Calculations on Cs2Mn2C12O12·2H2O (P2_1/c, #14) with r²SCAN yield a volume of 11.9 Å³/atom.
Calculations on Al2K3As3 (P2_1/m, #11) with r²SCAN+rVV10 yield a volume of 27.2 Å³/atom. When it is measured, the volume is 27.73 Å³/atom (293 K, diffraction).
Calculations on LaSbO (C2/m, #12) with r²SCAN yield a volume of 23.8 Å³/atom.
With r²SCAN, we obtain for γ′-Co3Ti a volume of 11.5 Å³/atom. When Co3Ti (Pm-3m) is measured, the volume is 11.38 Å³/atom (diffraction).
Calculations on Zn15BO16 (Cm, #8) with r²SCANh yield a volume of 11.3 Å³/atom.
Calculations on ZrCs2As2O8 (Pnma, #62) with r²SCAN yield a volume of 21.4 Å³/atom.
With r²SCAN, we obtain for Os2TaSc (Fm-3m, #225) a volume of 16.1 Å³/atom.
Calculations on Ta54F (P-4m2, #115) (no spin) with r²SCAN yield a volume of 17.9 Å³/atom.
Calculations on BaSbTe3 (P2_12_12_1, #19) with r²SCAN+rVV10 yield a volume of 35.5 Å³/atom. When it is measured, the volume is 35.51 Å³/atom (diffraction).
With r²SCAN, we obtain for Bi2Sc3S (Immm, #71) a volume of 23.9 Å³/atom.
With r²SCAN, we obtain for Ca4MgAl2Si3O14 (P1) a volume of 12.6 Å³/atom.
Calculations on Au5Sc4Ca (P4/mmm, #123) with r²SCAN yield a volume of 20.1 Å³/atom.
With MS2, we obtain for In6Cd3Mg2 (C2/m, #12) a volume of 23.2 Å³/atom.
With r²SCAN+rVV10, we obtain for Cu2MgSiSe4 (I-42m) a volume of 21.7 Å³/atom. Measurements on Cu2MgSiSe4 (Pmn21) find a volume of 21.98 Å³/atom (293 K, diffraction).
With r²SCAN, we obtain for V2Ca4O9 (P-3c1, #165) a volume of 12.4 Å³/atom.
With r²SCAN, we obtain for TiScN2 (R-3m, #166) a volume of 10.3 Å³/atom.
Calculations on Pb31GeSe32 (Pm-3m) (no spin) with r²SCAN+rVV10 yield a volume of 28.7 Å³/atom.
With r²SCAN+rVV10, we obtain for Mg2Cs3Cl7 (I4/mmm, #139) a volume of 28.5 Å³/atom. As measured, Mg2Cs3Cl7 (I4/mmm) has a volume of 27.95 Å³/atom (diffraction).
With r²SCAN+rVV10, we obtain for ScY2N3 (P-3m1, #164) a volume of 13.5 Å³/atom.
With r²SCAN, we obtain for TlZr2C MAX phase a volume of 18.6 Å³/atom.
With r²SCAN, we obtain for MoZr26Hf27N54 (P-1, #2) a volume of 11.8 Å³/atom.
Calculations on Sn8Sr7BaF48 (Fm-3m, #225) with r²SCAN0 yield a volume of 21.0 Å³/atom.
With r²SCAN+rVV10, we obtain for InS (I4/mcm, #140) a volume of 24.8 Å³/atom. Experimentally, InS (Pnnm) has a volume of 23.29 Å³/atom (diffraction).
Calculations on AuLuO2 (R-3m, #166) with HSE yield a volume of 15.8 Å³/atom.